First-principles data

MoSeTe (Pmn21), sheet, 2 layers
functional: rVV10
remark: doubtful: the gap is so narrow that the bands may be crossed or inverted
theoretical bandgap: 0.05 eV

polar orthorhombic HfO2(100) slab (Pca2_1, No. 29), film 7.9 angstroms in thickness
functional: HSE06@PBE
theoretical bandgap: 5.86 eV
lab value: bulk HfO2 (monoclinic, P21/c): band gap 6.0 eV (approximate)

LiCuS(11-20) slab (P6_3/mmc, No. 194), film 9.7 angstroms in thickness
functional: revPBE+D3(BJ)
theoretical bandgap: 2.21 eV
lab value: LiCuS (phase not stated): optical gap 2.5 eV (assuming forbidden direct transition, sputtered film, optical transmission and reflection)

CsCrAsPTe7 (P1, No. 1)
functional: HSEsol
theoretical bandgap: 0.76 eV

B20 FeSi(001) slab, film 13.3 angstroms in thickness
functional: PBEsol
remark: doubtful
theoretical bandgap: 0.00 eV
lab value: bulk FeSi (P213): band gap 0.06 eV (electrical transport)

BaCl2, (110)-oriented slab, ≈10 Å thick, Ba → Pb substitution at the outermost Ba sites
functional: HSE06@PBE
theoretical bandgap: 4.81 eV

ZnTe(110) slab (F-43m, No. 216), film 10.6 angstroms in thickness
functional: HSE06
theoretical bandgap: 2.50 eV
lab value: bulk ZnTe (F-43m): band gap 2.39 eV (2 K)

Zr2BC (R-3m, No. 166)
functional: AM05
theoretical bandgap: 0.00 eV

HfSiTe4 (Cmc2_1, No. 36)
functional: vdW-DF-cx
theoretical bandgap: 0.20 eV

Al3AsN2 (Cmc2_1, No. 36)
functional: PBE
theoretical bandgap: 1.91 eV

In3GaSe4 (Cm), sheet, 2 layers
functional: HSE06@PBE
theoretical bandgap: 1.69 eV

vacancy-ordered double perovskite Cs2SnCl6(111) slab (Fm-3m, No. 225), film 6.2 angstroms in thickness
functional: LDA
theoretical bandgap: 2.68 eV
lab value: bulk Cs2SnCl6 (vacancy-ordered double perovskite, Fm-3m): band gap 3.9 eV

RbKGeF6 (P3m1, No. 156)
functional: HSE06@PBE
theoretical bandgap: 8.11 eV

InGaAl2O6 (R3, No. 146)
functional: PBEsol
theoretical bandgap: 3.04 eV

CoCrCl6, sheet
functional: vdW-DF2
theoretical bandgap: 1.12 eV

rutile WO2 (P42/mnm), (100) surface, 12.5 Å film
functional: r2SCAN
theoretical bandgap: 0.00 eV

C (Fd-3m)
functional: PBE0
theoretical bandgap: 6.51 eV
lab value: band gap 5.47 eV (diamond, undoped)

cerussite (PbCO3) (Pnma, No. 62), (001) surface plane, film 8.6 angstroms in thickness
functional: PBE
theoretical bandgap: 3.24 eV
lab value: bulk PbCO3 (Pnma): band gap 4.4 eV

FeCoSi4 (R-3m), (11-20) surface, 5.7 Å film
functional: PBEsol
remark: doubtful
theoretical bandgap: 0.00 eV

MgZnO2 (Cmmm, No. 65)
functional: PBE
theoretical bandgap: 2.00 eV
lab value: MgZnO2 (alloy, P63mc): band gap 4.5 eV (film)

scheelite SrWO4
functional: HSE06@PBE
theoretical bandgap: 6.35 eV

In2PSb (R3m), (11-20) surface, 4.4 Å film
functional: PBEsol
theoretical bandgap: 1.45 eV

AlGa3O6 (R3, No. 146)
functional: HSE06@PBE
theoretical bandgap: 4.67 eV
lab value: Al0.5Ga1.5O3 (alloy, monoclinic beta, C2/m): band gap 5.15 eV (film, XPS energy loss onset)

In2GaSb3(100) slab (I-4m2, No. 119), film 9.2 angstroms in thickness
functional: r2SCAN
theoretical bandgap: 0.71 eV